rhombohedral SnNiCuAg (space group R3m, rhombohedral), at 10 GPa | MACE-MPA-0 (machine-learned potential) | cell volume per atom 14.5 A^3/atom
GaAlBi2 (space group P3m1), -3% uniaxial strain along [0001] | PBE | cell volume per atom 32.7 A^3/atom
hexagonal BiGaCr6 (space group P-6m2, hexagonal) | SevenNet-0 (machine-learned potential) | cell volume per atom 13.7 A^3/atom
rhombohedral aluminum carbide, biaxial ε∥ = -1.5%, (0001) plane | r²SCAN | cell volume per atom 11.1 A^3/atom [experiment: unstrained Al4C3 (R-3m): volume 11.42 Å³/atom (diffraction)]
rhombohedral ZrGe5N8 (space group R-3m, rhombohedral) | PET-OMat-S+D3(BJ) (machine-learned potential) | cell volume per atom 10.7 A^3/atom
rhombohedral Gd2SeP (space group R-3m, rhombohedral), biaxial ε∥ = +0.5%, (0001) plane | PET-OMat-S (machine-learned potential) | cell volume per atom 24.5 A^3/atom
orthorhombic ordered Sn0.5Ge0.5O2 (space group Pmn2_1, orthorhombic), biaxial ε∥ = +1%, (010) plane | rigid-ion Morse (force field) | cell volume per atom 10.8 A^3/atom
Cd3MnAs2I2 (space group P3m1), +1% uniaxial strain along [1-100] | MACE-MPA-0 (machine-learned potential) | cell volume per atom 35.4 A^3/atom
rhombohedral Ni3Co3Cu2 (space group R-3m, rhombohedral), at 10 GPa | EAM (force field) | cell volume per atom 10.6 A^3/atom
Au2SnS3 (space group Imm2) | PBE | cell volume per atom 25.0 A^3/atom
tetragonal FeTiSr2O6 (space group P4/mmm, tetragonal) | r²SCAN+rVV10 | cell volume per atom 11.5 A^3/atom
tetragonal PbCdS2 (space group P4/mmm, tetragonal) | PBEsol+D3(BJ) | cell volume per atom 21.8 A^3/atom
tetragonal Ni3PtCo3Fe (space group P-4m2, tetragonal) | PBEsol | cell volume per atom 11.2 A^3/atom
HfSnO4 (space group R-3m) | PBEsol | cell volume per atom 10.8 A^3/atom
trigonal ordered Mg0.5Zn0.5O (space group P3m1, trigonal), biaxial ε∥ = -2%, (0001) plane | LAK | cell volume per atom 11.8 A^3/atom
trigonal CrTlLiF6 (space group P-3, trigonal) | PBE+U | cell volume per atom 13.8 A^3/atom
monoclinic ordered Si0.5Ge2.5Sb4 (space group Pm, monoclinic) | PET-OMat-S (machine-learned potential) | cell volume per atom 33.9 A^3/atom
monoclinic Mg2SiGeN4 (space group Pc, monoclinic), biaxial ε∥ = -0.75%, (010) plane | PBEsol | cell volume per atom 11.1 A^3/atom
tetragonal MoHfN2 (space group P4/mmm, tetragonal) | PET-OMat-S (machine-learned potential) | cell volume per atom 11.0 A^3/atom
Sn5Ge (space group Cm), +1.2% biaxial strain in the (010) plane | GFN1-xTB (tight binding) | cell volume per atom 32.4 A^3/atom
half-Heusler LiMgBi (space group F-43m) | r²SCAN | cell volume per atom 26.0 A^3/atom
cubic ZnHF (space group F-43m, cubic) | PBE | cell volume per atom 10.2 A^3/atom
Rh (space group Fm-3m) | PBEsol | cell volume per atom 13.4 A^3/atom [experiment: volume 13.75 Å³/atom (diffraction)]
Zn2SSe (space group P3m1), +3% biaxial strain in the (11-20) plane | PBEsol | cell volume per atom 21.5 A^3/atom